Simulation summary

AM05 gives cubic Laves phase Ir<sub>2</sub>Th a V/N of 18 Å3/atom. When it is measured, the volume is 18.60 Å³/atom (diffraction).
GGA-PBE predicts that Cd2In3GaO8 in R-3m (-1.6% biaxial strain in the (0001) plane) has a V/N of 13 Å3/atom.
GGA-PBEsol gives wurtzite InP in P6<sub>3</sub>mc an electron effective mass m* of 0.05 m₀. When InP (P63mc) is measured, the electron mass is 0.078 m_e (nanostructure, along c, magneto-photoluminescence up to 29 T).
GGA-PBE predicts that C<sub>3</sub>HfTaW in I4mm has an average DOS within approximately ±0.2 eV of the Fermi level of 0.345 states/eV per atom, a direction-averaged Drude plasma frequency of 5.913 eV, an intraband plasma frequency ω<sub>p</sub> (E ∥ ab) of 6.625 eV, a c-axis Drude plasma frequency of 4.134 eV, a direction-averaged ρλ of 9.862 10⁻¹⁶ Ω m² and a resistivity–mean free path product in the basal plane of 8.059 10⁻¹⁶ Ω m².
GGA-PBE gives Ge<sub>3</sub>HfO<sub>8</sub> in Pmmm a ΔE<sub>f</sub> of -2.0 eV/atom.
GGA-PBEsol gives B<sub>8</sub>CoFe<sub>5</sub>Ni<sub>2</sub> in Pm (+2% uniaxial strain along [100]) a largest Co–ligand distance in the first coordination shell of 2.132 Å and a ⟨ε<sub>⊥</sub>⟩ of -0.670 %.
MACE-MPA-0 (machine-learned potential) predicts that BaNi<sub>8</sub>Sn<sub>2</sub>Zr in Cmmm (-2.25% uniaxial strain along [100]) has a V/N of 16 Å3/atom.
r²SCAN predicts that KLaO<sub>6</sub>TiZr in P2/m has a minimum optical phonon frequency ω<sub>min</sub> at the Γ point (imaginary modes negative) of -248.2 cm⁻¹.
DFT-LDA predicts that Bi in P6<sub>3</sub>/mmc has an average DOS within approximately ±0.2 eV of the Fermi level of 0.637 states/eV per atom and a mean carrier speed at the Fermi energy of 11.15 10⁵ m/s.
GGA-PBE gives Co in Fm-3m an average DOS within approximately ±0.2 eV of the Fermi level of 1.123 states/eV per atom, a mean carrier speed at the Fermi energy of 3.810 10⁵ m/s, a spin polarization near the Fermi level of -73.53 % and a max. atomic spin moment m<sub>s</sub> of 1.676 μB. Measurements on Co (cubic close-packed (fcc), nanocrystalline, Fm-3m) find an ordered moment of 1.8 μB (film, 21.6 nm, for Co, 300 K, SQUID magnetometry).
DFT-LDA predicts that 1T-PtSe2 in P-3m1 (-2.25% biaxial strain in the (0001) plane, other dimensions held) (remark: without LO-TO splitting) has a top zone-centre optical mode of 232 cm⁻¹.
MACE-MPA-0 (machine-learned potential) gives Al<sub>6</sub>RhTi<sub>5</sub> in P4/mmm a ΔE<sub>f</sub> of -0.5 eV/atom.
rev-vdW-DF2 gives Sb<sub>2</sub>Se<sub>2</sub>SnTe<sub>2</sub> in R3m a cell length a of 4.240 Å, a unit cell dimension c of 40.18 Å, a crystallographic density D<sub>x</sub> of 6.175 g/cm^3 and a mean distance to the closest neighbouring atom of 2.939 Å.
GGA-PBEsol gives CdHgSe2 in P-4m2 a C44 of 22.03 GPa, a Hill-averaged Poisson ratio of 0.370, a polycrystalline longitudinal elastic wave velocity v<sub>l</sub> of 3.237 km/s, a shear sound speed (polycrystalline) of 1.472 km/s and a Θ<sub>D</sub> (elastic) of 161.5 K.
LAK predicts that AgSeTeZr in R3m has an average DOS within approximately ±0.2 eV of the Fermi level of 0.540 states/eV per atom and a mean carrier speed at the Fermi energy of 3.974 10⁵ m/s.
HSE gives BaCaMg<sub>4</sub>P<sub>4</sub> in P2/m (on the lattice of BaCaMg4As4) a theoretical bandgap of 2.0 eV.
mBJ+SOC gives HSeY in P-6m2 (+1.5% biaxial strain in the (0001) plane, other dimensions held) a theoretical bandgap of 2.2 eV.
CHGNet 0.3.0 (machine-learned potential) gives TiMoN2 in P-6m2 (+1% biaxial strain in the (0001) plane) a strain energy of 2.570 meV/atom and an average in-plane normal stress (+ tensile, − compressive) of 3.796 GPa.
MACE-MPA-0 (machine-learned potential) gives C<sub>2</sub>Fe<sub>3</sub> in I4/mmm a V/N of 9 Å3/atom.
PET-OMAD-S (machine-learned potential) predicts that WMoP2As2 in Cm has a minimum optical phonon frequency ω<sub>min</sub> at the Γ point (imaginary modes negative) of 148.3 cm⁻¹.
rev-vdW-DF2 gives BiSbSnTe<sub>4</sub> in R3m a ΔE<sub>f</sub> of -0.1 eV/atom.
PBE+D3 predicts that BrCu<sub>2</sub>N in C2 (remark: doubtful) has an average DOS within approximately ±0.2 eV of the Fermi level of 0.242 states/eV per atom.
rigid-ion Morse (force field) predicts that Zr3TiO8 in I-42m (-1% biaxial strain in the (110) plane) has a V/N of 11 Å3/atom.
PBE0 predicts that AsI<sub>3</sub> in R-3 (at 1.5 GPa) has a theoretical bandgap of 3.2 eV. When AsI3 (R-3) at ambient pressure is measured, the band gap is 2.31 eV (90 K, indirect, optical absorption).